Crystal, Symmetry, System, experiment, Method, Remark, Result
Pt3Zn3Al2, R3m, -, -, PW91, -, density of states within about 0.2 eV of the Fermi level 0.289 states/eV per atom
ZrVN2, P4/mmm, -, -, DFT (PBE), -, net magnetic moment 0.28 μB/atom
MnFe2Pt2Co7, Pmm2, -, -, BLYP, -, net magnetic moment 1.71 μB/atom
PbAlS2F, P4/mmm, -, -, GW (G0W0@PBE), -, calculated band gap 0.60 eV
NiPSe3 (nickel phosphorus triselenide), R3, +1.5% equibiaxial strain in (0001), unstrained NiPSe3 (C2/m): optical gap 1.2 eV, TASK, -, calculated band gap 1.32 eV
ordered Ge0.25Si0.75O2, C2, -0.8% equibiaxial strain in (001), -, HSE06@PBE, -, calculated smallest direct gap 6.759 eV
AuYO2, P3m1, using the AuBiO2 cell parameters, -, DFT (PBEsol), -, mean distance to the nearest neighbour 2.252 Å; mean distance from the Y site to its 4 nearest neighbours 2.290 Å
LaTaO4 (lanthanum tantalate), I-4m2, -, -, RPBE, -, calculated smallest direct gap 3.096 eV
wurtzite zinc selenide, -, -, ZnSe (F-43m): formation enthalpy -163 kJ/mol (298 K), r2SCAN+D3(BJ), doubtful: it includes the strain energy of another functional's geometry, formation energy -0.81 eV/atom
Al4PAs3, Pmm2, -, -, PET-MAD-S 1.6 (machine-learned potential), -, shear modulus (Hill average) 41.73 GPa; Young's modulus (Hill average) 104.5 GPa; Poisson's ratio (Hill average) 0.252; Vickers hardness (empirical estimate) 6.302 GPa; longitudinal speed of sound in a polycrystal 6.103 km/s; transverse speed of sound in a polycrystal 3.512 km/s
Au2Ni3Sn2, Cm, -, -, DFT (PBE), -, shortest distance from Ni to its first shell of neighbours 2.454 Å; longest distance from Ni to its first shell of neighbours 2.811 Å
W2MoS6, -, "nanosheet, uniaxial strain of +2.4% parallel to the shortest primitive vector", -, Stillinger-Weber (force field), -, "energy relative to the unstrained cell 5.593 meV/atom; uniaxial stress, positive in tension 2.604 N/m"
CdSb, Pbca, -1.5% biaxial strain in the (001) plane, unstrained CdSb (Pbca): volume 28.46 Å³/atom (diffraction), PBE+D3, -, volume 28.9 Å³/atom
YP, Fm-3m, on the lattice of YAs, -, MACE-MPA-0 (machine-learned potential), -, shear modulus (Hill average) 49.93 GPa; Young's modulus (Hill average) 115.9 GPa; elastic constant C11 132.7 GPa; elastic constant C12 18.94 GPa; elastic constant C44 45.75 GPa
CaCu5, P6/mmm, -, -, DFT (PBE), -, density of states within about 0.2 eV of the Fermi level 0.427 states/eV per atom; shear modulus (Hill average) 40.93 GPa; Young's modulus (Hill average) 106.8 GPa; elastic constant C11 132.7 GPa; elastic constant C12 62.88 GPa; elastic constant C13 66.09 GPa
antiperovskite Mn3GaC, Pm-3m, -, -, PET-OMat-S (machine-learned potential), -, bulk modulus 155 GPa
ordered Zr0.25Ti0.75Si, Pmm2, -, -, MACE-MPA-0 (machine-learned potential), -, volume 15.6 Å³/atom
MgZn2O3, Cm, -, -, DFT (PBEsol), -, lattice constant a 11.77 Å; lattice constant b 3.261 Å; lattice constant c 7.652 Å; density 4.740 g/cm³; mean distance to the nearest neighbour 1.968 Å; β of the conventional cell 104.4 °
TaSi4C3Ge2, P3m1, pressure: 0.5 GPa, -, rVV10, -, volume 14.6 Å³/atom
LaCo2GeSi, I4mm, -, -, DFT (PBE), -, lattice constant a 4.017 Å; lattice constant c 10.34 Å; density 7.117 g/cm³; mean distance to the nearest neighbour 2.477 Å
Fe5B2P, I4/mcm, -, "net moment 1.07 μB/atom (with about 12% of the phosphorus replaced by boron, at 2 K, by magnetometry, on a single crystal)", LAK, -, net magnetic moment 1.43 μB/atom
Gd2CuO4 (gadolinium cuprate), I4/mmm, -1.5% axial strain in the [001] direction, -, DFT (PBEsol), -, largest spin moment on one atom 6.896 μB
V4AlN3, P6_3/mmc, using the Cr4AlN3 cell parameters, -, DFT (PBEsol), -, mean distance to the nearest neighbour 2.066 Å; mean distance from the V site to its first shell of neighbours 1.998 Å
Au2Pb, Fd-3m, +1.6% biaxial (001) strain at constant perpendicular cell length, -, EAM (force field), without LO-TO splitting, highest zone-center phonon frequency 113 cm-1
ordered Sn0.1Si0.4Ge0.5, Cm, -, -, PET-OMat-S (machine-learned potential), without LO-TO splitting, highest zone-center phonon frequency 452 cm-1
Hf4AuAgAl6, C2/m, -, -, DFT (PBEsol), "doubtful: the average over energy may be far from the value at the Fermi level itself, and can even change the other way", density of states within about 0.4 eV of the Fermi level 0.654 states/eV per atom
HgMg3S3Se, P3m1, -, -, DFT (PBEsol), -, lowest optical phonon at the zone centre (negative if imaginary) 30.62 cm⁻¹
TaNb3N4, Pmmm, -, -, DFT (PBEsol), -, formation energy -1.18 eV/atom
ordered SrZr0.5Hf0.5O3, P4/mcc, -, -, DFT (PBEsol), -, mean electron effective mass 0.67 m_e
rock-salt barium sulfide, -, +1% axial strain in the [001] direction, "unstrained BaS (NaCl type, Fm-3m): smallest direct gap 3.94 eV (single crystal, 2 K, direct gap at X point)", GW (G0W0@PBE), -, calculated smallest direct gap 3.531 eV
MoSSe, P-6m2, "uniaxial strain ∥ [11-20]: -1.5%, transverse dimensions constant", -, DFT-LDA, doubtful, mean electron effective mass 0.49 m_e
HfIn3N4, Pm-3m, using the HfSc3N4 cell parameters, -, DFT (PBEsol), -, mean distance to the nearest neighbour 2.234 Å; mean distance from the In site to its 6 nearest neighbours 2.234 Å